DFT results

formula; space group; case; theory; remark; result; experiment
MgSn2O5; Cmcm; -; r2SCAN meta-GGA; -; "lattice thermal conductivity along a at 300 K by the Boltzmann equation in r2SCAN 11.47 W/(m K); lattice thermal conductivity along b at 300 K by the Boltzmann equation in r2SCAN 10.28 W/(m K); lattice thermal conductivity along c at 300 K by the Boltzmann equation in r2SCAN 11.81 W/(m K); free path beyond which half of the heat is carried at 300 K by the Boltzmann equation in r2SCAN 101.9 nm; mean lattice thermal conductivity with one isotope of each element at 300 K by the Boltzmann equation in r2SCAN 11.30 W/(m K); share of the heat-carrying phonons' scattering that is by four-phonon collisions at 300 K by the Boltzmann equation in r2SCAN 9.2 %"; -
Ti5Os; Cmmm, No. 65; (131) surface plane; r2SCAN meta-GGA; -; surface energy 2.21 J/m2; -
KTbO2; R-3m; -; r2SCANh; -; static permittivity 13.5; -
CaW2O6; Pnma, No. 62; -; r2SCANh; -; "density 7.51 g/cm³; energy above competing phases 98 meV/atom"; -
Cu2SnSe2S; Cmc21, No. 36; -; r2SCAN meta-GGA; -; energy of formation -0.35 eV/atom; -
Y3AlN2; P63/mmc; -; r2SCAN meta-GGA; -; net moment 0.00 μB/atom; -
CuAgZn2; Fm-3m, No. 225; -; r2SCAN meta-GGA; -; volume 14.0 Å³/atom; -
CeHf7O16; P1; (010) surface; r2SCAN+rVV10; may be polar; surface energy 1.71 J/m2; -
Ti2Ni3P3; Pnma; -; r2SCAN meta-GGA; -; "density 5.96 g/cm³; energy above competing phases -1 meV/atom; cohesive energy 5.17 eV/atom; states at Fermi level 0.52 per eV per atom"; -
Sc3AuN; Imma, No. 74; temperature: 300, grain: 20, mass of: Au, mass: 45.0; Boltzmann equation in r2SCAN, with Au's mass set to 45; -; "mean width of the phonons, as a share of their frequency, at 300 K by the Boltzmann equation in r2SCAN, with one element's mass changed 1.20 %; share of the lattice thermal conductivity that is tunnelling between modes at 300 K by the Boltzmann equation in r2SCAN, with one element's mass changed 4.00 %; share of the heat-carrying phonons' scattering that is by four-phonon collisions at 300 K by the Boltzmann equation in r2SCAN, with one element's mass changed 13.0 %; free path beyond which half of the heat is carried at 300 K by the Boltzmann equation in r2SCAN, with one element's mass changed 14.6 nm"; -
As2Se5; Fdd2; -; r2SCAN meta-GGA; -; energy of formation -0.07 eV/atom; -
alpha-GeSe; Pnma; -; phonons at Γ and the response to a field (r2SCAN+D4); -; "static permittivity, as AMSET was given it 18.0; polar phonon's effective energy 26 meV"; -
BaLa4Ti4O15; P3c1, No. 158; (11-20) surface plane; r2SCAN meta-GGA; -; surface energy 1.23 J/m2; -
Fe7PtN2; P4/mmm; -; r2SCAN meta-GGA; -; energy of formation -0.14 eV/atom; -
LaScZn4; P6/mmm; -; r2SCAN meta-GGA; -; volume 20.1 Å³/atom; -
Fe5Si; P-3m1, No. 164; -; r2SCAN, from the optical spectrum; -; plasma energy of the free electrons 5.26 eV; -
La7Pt3; P63mc; -; r2SCAN meta-GGA; -; "density 8.43 g/cm³; energy above competing phases -22 meV/atom; cohesive energy 5.30 eV/atom; states at Fermi level 0.99 per eV per atom"; -
Mn4RhS8; C2/m, No. 12; -; HSE06 hybrid DFT; -; calculated band gap 0.23 eV; -
Mg2As2O7; C2, No. 5; -; HSE06 hybrid DFT; -; calculated least direct gap 5.52 eV; -
MgZn2Sb2; P-3m1, No. 164; -; r2SCAN meta-GGA; -; volume 23.4 Å³/atom; -
thoreaulite (SnTa2O6); -; temperature: 300, mass of: Ta, mass: 92.9; Boltzmann equation in r2SCAN, with Ta's mass set to 92.9; -; "share of the lattice thermal conductivity that is tunnelling between modes at 300 K by the Boltzmann equation in r2SCAN, with one element's mass changed 16.67 %; share of the heat-carrying phonons' scattering that is by four-phonon collisions at 300 K by the Boltzmann equation in r2SCAN, with one element's mass changed 15.6 %; free path beyond which half of the heat is carried at 300 K by the Boltzmann equation in r2SCAN, with one element's mass changed 18.2 nm; lattice thermal conductivity along a at 300 K by the Boltzmann equation in r2SCAN, with one element's mass changed 2.57 W/(m K); lattice thermal conductivity along b at 300 K by the Boltzmann equation in r2SCAN, with one element's mass changed 3.09 W/(m K); lattice thermal conductivity along c at 300 K by the Boltzmann equation in r2SCAN, with one element's mass changed 4.00 W/(m K)"; -
KRh2As2; I4/mmm, No. 139; -; r2SCAN+rVV10; -; "density 6.26 g/cm³; energy above competing phases -115 meV/atom; cohesive energy 4.42 eV/atom; states at Fermi level 0.29 per eV per atom"; -
thorutite (ThTi2O6); -; -; r2SCAN meta-GGA; -; energy of formation -3.62 eV/atom; formation enthalpy = -3097 kJ/mol (298 K, oxide melt drop solution calorimetry)
BaAg2GeS4; I-42m, No. 121; (001) surface plane; r2SCAN meta-GGA; -; ionization energy 5.27 eV; -
MgZr5N6; C2/m, No. 12; -; linear response in r2SCAN; -; electron-phonon coupling λ 0.63; -
Pd5B; P21/c, No. 14; -; r2SCAN, for the best-conducting or the mean polarisation; above a zero of ε1 at 5.35 eV that is too damped to count; energy of the lowest plasmon for the best-conducting or the mean polarisation 22.90 eV; -
BiPtSe; P213, No. 198; -; phonons alone in r2SCAN, at 300 K; -; mean free path of electrons at 300 K in r2SCAN 5.6 nm; -
Ir3Pt; R-3m; -; vdW-DF3-opt2; -; volume 14.6 Å³/atom; -
10H-ZnS; -; -; r2SCAN meta-GGA; -; "density 4.13 g/cm³; energy above competing phases -599 meV/atom; cohesive energy 3.19 eV/atom"; ZnS (phase not stated): density = 4100 kg/m³ (Ag-activated scintillator), cohesive energy = 3.16 eV per atom
Tb3P2S; Immm, No. 71; (010) surface plane; r2SCAN meta-GGA; -; work function 2.91 eV; -
ZnHfTe; P4/nmm, No. 129; -; r2SCAN meta-GGA; -; volume 23.6 Å³/atom; -
Sc4Sb3Te; Cmmm; -; r2SCAN+rVV10, for the best-conducting or the mean polarisation; above a zero of ε1 at 0.80 eV that is too damped to count; energy of the lowest plasmon for the best-conducting or the mean polarisation 15.99 eV; -